Computed values

| compound | space group | system | theory | remark | result | experimental value |
|---|---|---|---|---|---|---|
| CaZn4Se4Te | Imm2, #44 | - | DFT-PBEsol | doubtful | one-third of the trace of the high-frequency dielectric tensor 7.075; static refractive index n(0) averaged over directions 2.660 | - |
| Al4SiGe3P4 | Cm | -1% biaxial strain in the (001) plane | DFT-r2SCAN | doubtful | one-third of the trace of the high-frequency dielectric tensor 9.555; static refractive index n(0) averaged over directions 3.091 | - |
| TiAlB4 | P6/mmm | 2 + 2 superlattice | DFT (LDA) | - | calculated band-gap energy 0.00 eV | - |
| HgBe2S2Se | R3m, #160 | - | r2SCAN+D3(BJ)-ATM | - | cell volume per atom 18.4 A^3/atom | - |
| La2PtSi3 | Imm2, #44 | - | DFT-r2SCAN | - | cell volume per atom 21.9 A^3/atom | - |
| CIN | R3m, #160 | 1 GPa | DFT (LDA) | - | calculated band-gap energy 3.56 eV | - |
| Hf4Nb4ZnIn | Cmmm | - | BEEF-vdW | - | calculated band-gap energy 0.00 eV | - |
| RbAsH2 | Cm, #8 | at the lattice parameters of CsAsH2 | PBEsol+SOC | - | calculated minimum direct band gap 1.390 eV | - |
| YBiO4 | C2/c, #15 | - | mBEEF | - | directionally averaged hole effective mass (harmonic mean) 3.502 mₑ | - |
| t-selenium | - | - | rVV10 | doubtful: it relaxed to a cell whose proportions differ from the given one's by over 8%; without LO-TO splitting | highest-frequency Γ mode without LO–TO splitting 193 cm⁻¹ | highest zone-centre phonon = 29.5 meV (trigonal, A1 mode, Raman) |
| MgHfPd2 | Fm-3m, #225 | - | SOGGA | - | wavenumber of the lowest-lying optical phonon at the Brillouin zone centre (negative if imaginary) 105.8 cm⁻¹ | - |
| Sc2TiN2 | Immm | - | DFT (LDA) | - | ΔE_f -1.83 eV/atom | - |
| NaLiMgTe2 | P3m1, #156 | - | DFT-r2SCAN | - | ΔE_f -1.15 eV/atom | - |
| Ba2BiTaO6 | R-3 | +2% biaxial strain in the (10-10) plane | DFT-r2SCAN | without LO-TO splitting | highest-frequency Γ mode without LO–TO splitting 758 cm⁻¹ | - |
| Zn2Si2As3P | C2, #5 | - | DFT-HSE06 | doubtful: it includes the strain energy of another functional's geometry | excess enthalpy over a mechanical mixture of I-42d ZnSiP2 and I-42d ZnSiAs2 3.755 meV atom⁻¹ | - |
| ZrVB4 | P6/mmm | - | DFT-r2SCAN | - | bulk resistivity × MFP, c direction 11.99 10⁻¹⁶ Ω m² | - |
| KAgZnS2 | P2/c, #13 | - | DD-RSH-CAM | - | calculated minimum direct band gap 3.497 eV | - |
| 8H-zinc sulfide | P63mc, #186 | - | DFT-HSE06 | - | calculated minimum direct band gap 3.412 eV | band gap = 3.83 eV (8H) |
| Cu2ZnSiS2Se2 | Fmm2, #42 | -3% equibiaxial strain in (001), other strain components zero | DFT-r2SCAN | without LO-TO splitting | highest-frequency Γ mode without LO–TO splitting 496 cm⁻¹ | - |
| SrCuF4 | I4/mcm | - | HSEsol | - | maximum atom-resolved spin moment 0.817 μB | - |
| MgSc2C | R-3m | - | DFT-PBEsol | - | electron-phonon resistivity at 300 K 28.1 uOhm cm | - |
| LiLaTiO4 | P4/nmm | - | DFT-r2SCAN | - | cell volume per atom 12.3 A^3/atom | volume = 12.28 Å³/atom (diffraction) |
| CrMo2Si | Ama2, #40 | - | MACE-MPA-0 (machine-learned potential) | - | polycrystalline shear wave velocity 3.760 km s⁻¹; Debye temperature (elastic) 519.1 K | - |
| AgInSe2O8 | C2/m, #12 | - | DFT-HSE06 | - | calculated minimum direct band gap 3.106 eV | - |